* MnPd2Sc [P4/mmm, No. 123]: MACE-MPA-0 (machine-learned potential) volume 16.2 Å³/atom
* SbNO2F6 [Cmmm], at 2 GPa: HSE06+D3 (remark: doubtful: two programs disagree under rev-vdW-DF2) volume 12.7 Å³/atom
* FeVW [P4/nmm, No. 129]: MACE-MPA-0 (machine-learned potential) lowest optical phonon at the zone centre (negative if imaginary) 99.75 cm⁻¹
* HfNbZn6 [P4/mmm, No. 123]: HSE formation energy -0.17 eV/atom
* Pt4RhSc5 [P4/mmm, No. 123]: MS2 density of states within about 0.2 eV of the Fermi level 0.512 states/eV per atom
* Al3AuNi2Y3 [P-62m, No. 189]: SevenNet-0 (machine-learned potential) formation energy -0.66 eV/atom
* C28H16N2 [C2/c, No. 15], P = 6 GPa: rVV10 (remark: without LO-TO splitting) highest zone-center phonon 3213 cm-1
* Pd3Pt2Ni3 [R3m]: GGA-PBEsol density 13.78 g/cm³, mean distance to the nearest neighbour 2.595 Å, lattice constant a 2.690 Å, lattice constant c 51.12 Å, mean distance from the Pd site to its 12 nearest neighbours 2.685 Å
* Si2Sn [Imma, No. 74]: optB86b-vdW density of states within about 0.2 eV of the Fermi level 0.433 states/eV per atom
* NiTiO3 [R32], -3% biaxial strain in the (0001) plane: HSE (remark: not the ground state) magnetic moment 0.40 μB/atom [measured: unstrained NiTiO3 (R-3): saturation moment per atom 0.446 μB (in a saturating field, 1.5 K, pulsed-field magnetisation)]
* CoCu3Ti4 [I4mm, No. 107], +0.8% isotropic strain within the (001) plane: EAM (force field) energy relative to the unstrained cell 0.396 meV/atom, mean in-plane stress, positive in tension 0.525 GPa
* HfO3Zn [R-3, No. 148], P = 6 GPa: r²SCAN calculated band gap 4.83 eV
* Hf3Au5 [P4/mmm], on the lattice of Ti3Au5: GGA-PBEsol density of states within about 0.2 eV of the Fermi level 0.504 states/eV per atom
* strontium orthovanadate [C2, No. 5], +0.8% isotropic strain within the (001) plane: r²SCAN (remark: doubtful) electron effective mass 2.26 m_e
* Ni2SeTeY7 [Imm2, No. 44], -0.5% uniaxial deformation along [001]: GGA-PBEsol energy relative to the unstrained cell 0.115 meV/atom, uniaxial stress, positive in tension -0.347 GPa
* LaYFe2CSi2 [Cm], +2.4% uniaxial strain along [010], other dimensions held: HSE03 calculated band gap 0.00 eV
* BaEuAg2Cu2Ge4 [C222]: SevenNet-0 (machine-learned potential) lowest optical phonon at the zone centre (negative if imaginary) 19.74 cm⁻¹
* Ag5MgSr [I-4m2, No. 119]: HSE calculated band gap 0.00 eV
* Ag2CdGeSe3Te [Cm, No. 8], +0.5% uniaxial deformation along [100]: GGA-PBEsol volume 27.0 Å³/atom
* Ga3Hf2 [Cmcm, No. 63]: MS-PBEl volume 17.7 Å³/atom [measured: Ga3Hf2 (Fdd2): volume 17.53 Å³/atom (diffraction)]
* ordered Cs0.5Rb0.5HCl2 [I422, No. 97], P = 1.5 GPa: r²SCAN hole mass (harmonic mean over directions) 1.328 m_e
* 2H-silicon, +1.5% shear, axes [11-20] and [0001]: sX-LDA calculated smallest direct gap 1.265 eV, hole mass (harmonic mean over directions) 0.251 m_e [measured: unstrained Si (Fd-3m): smallest direct gap 3.5 eV (298 K, at zone centre), hole mass 0.5 m_e (density-of-states)]
* AlCd4O7Sc [P6_3/mmc, No. 194]: GGA-PBEsol volume 13.8 Å³/atom
* Cl6KV [F-43m, No. 216], -1% uniaxial deformation along [111]: GGA-PBEsol energy relative to the unstrained cell 0.139 meV/atom, uniaxial stress, positive in tension -0.123 GPa
* Cd2Mg6Se9Te3Zn4 [Pm, No. 6]: HSE calculated smallest direct gap 1.542 eV, median energy of the optical transitions 6.248 eV
* PdPt5Ta4 [P4/mmm, No. 123], +4.5% axial strain along [100] at fixed cross-section: HISS+SOC calculated band gap 0.00 eV
* Pd2Sb [Cmc2_1, No. 36]: r²SCAN density of states within about 0.4 eV of the Fermi level 0.287 states/eV per atom, shear modulus (Hill average) 41.27 GPa, Young's modulus (Hill average) 112.5 GPa, Poisson's ratio (Hill average) 0.363, longitudinal speed of sound in a polycrystal 4.272 km/s, transverse speed of sound in a polycrystal 1.980 km/s
* PuSb [Fm-3m]: PBEsol+SOC density of states within about 0.2 eV of the Fermi level 3.477 states/eV per atom, largest spin moment on one atom 4.631 μB, largest orbital moment on one atom, in size 3.016 μB, energy relative to the Pm-3m structure -32.43 meV/atom [measured: ordered moment 0.75 μB (single crystal, for Pu, neutron diffraction)]
* Ag2IrSc4Zn [R-3m, No. 166]: PET-OMAD-S (machine-learned potential) bulk modulus 101 GPa
* CGe6HfSi6 [Cm, No. 8]: GGA-PBEsol volume 18.9 Å³/atom
* Cd2S5Sn3 [R3m, No. 160]: r2SCAN+rVV10 calculated smallest direct gap 0.960 eV
* Rh3Ni3Ru2Al8 [P4/mmm], P4/mmm order with 83% unlike pairs: PET-OMat-S (machine-learned potential) energy relative to the P4/mmm order with 50% unlike pairs 16.95 meV/atom